rhombohedral AlLaO3 | revPBE+D3 | isotropic shear modulus 91.2 GPa | isotropic Young's modulus 235 GPa | isotropic Poisson's ratio 0.289 | elastic constant C11 318 GPa | elastic constant C12 142 GPa | elastic constant C13 95.6 GPa [experimental value: C11 = 337 GPa (Brillouin scattering and ultrasound), C12 = 151 GPa (Brillouin scattering and ultrasound), C13 = 93 GPa (Brillouin scattering and ultrasound)]